| crystal | space group | case | theory | remark | ionization energy [eV] | measured |
|---|---|---|---|---|---|---|
| Ge4H | - | sheet, Br substitution at the outermost H sites | DFT-PBE | - | 5.36 | - |
| BiSbI6 | P312 | sheet, number of layers: 3 | DFT (LDA) | - | 6.32 | - |
| silicon-I(0 0 1) surface | - | 8.2 Å film with H-terminated surfaces | DFT-PBE | - | 5.16 | - |
| GST124 (GeSb2Te4) | R3m | sheet, number of layers: 1 | hybrid DFT (HSE06) | doubtful | 4.71 | - |
| sodium bismuth sulfide (NaBiS2) | R-3m | (11-20) face, d_slab = 8.1 Å | optB88-vdW | - | 4.82 | - |
| theta-alumina(1 0 0) surface | - | d_slab = 17.2 Å | DFT-PBEsol | - | 6.86 | - |
| GeSi3(1 0 0) surface | Fmm2 | 9.7 Å film with H-terminated surfaces | DFT (LDA) | - | 4.51 | - |
| cesium oxide (Cs2O) | - | (11-20) film, ca. 8 Å thick | HSE06@PBE | - | 3.13 | - |
| wurtzite AlAs | P63mc | (10-10) surface, 17.4 Å film | DFT-PBE | - | 5.31 | AlAs (F-43m): ionisation energy = 6 eV |
| zirconium titanate (ZrTiO4) | - | (100) film, ca. 8 Å thick | DFT-PBE | - | 6.81 | - |
| tin dioxide (SnO2) | P3221 | (0001) face, d_slab = 10.4 Å | DFT-PBEsol | - | 7.34 | SnO2 (P42/mnm): ionisation energy = 8.6 eV |
| indium gallium magnesium oxide (InGaMgO4) | R3m | (11-20) face, d_slab = 5.0 Å | DFT (LDA) | - | 5.99 | - |
| ZnInAlO4 | R3m | (11-20) surface, 6.6 Å film | DFT (r2SCAN) | - | 6.45 | - |
| tin silicide (SnSi3) | Pmn21 | (1 0 0) face, 8.1 Å film with H-terminated surfaces | WC | - | 4.65 | - |
| HZO (HfZrO4) | Pmmn | (1 0 0) face, d_slab = 7.1 Å | DFT-PBEsol | - | 5.85 | - |
| chromium silicon telluride (CrSiTe3) | R-3 | sheet, number of layers: 3 | DFT-PBE | - | 5.07 | - |
| zinc-blende silicon carbide(1 1 0) surface | - | 7.7 Å film with H-terminated surfaces | HSE06@PBE | - | 5.73 | - |
| α-SnSe | Pnma | sheet, 3 layers | rev-vdW-DF2 | - | 4.56 | SnSe (orthorhombic (GeS-type, Pnma)): ionisation energy = 4.92 eV ((100) face, XPS secondary cut-off) |
| lanthanum yttrium lutetium oxide (La2YLuO6) | Cm | (0 1 0) face, d_slab = 5.7 Å | DFT-PBE | - | 4.02 | - |
| Ge2N2O(0 1 0) surface | Cmc21 | d_slab = 11.6 Å | DFT (LDA) | - | 6.79 | - |
| high-temperature clinoenstatite (magnesium metasilicate) | C2/c | (0 0 1) face, d_slab = 5.0 Å | PBEsol+D3(BJ) | - | 5.76 | - |
| mercury telluride (HgTe) | - | (110) film, ca. 12 Å thick, outermost tellurium exchanged for selenium | HSE06@PBE | - | 5.43 | - |
| LaYO3 | C2/m | (010) surface, 7.6 Å film | DFT-PBEsol | - | 4.20 | - |
| SrCd2PSb(11-20) surface | P3m1 | d_slab = 6.8 Å | DFT-PBEsol | - | 4.10 | - |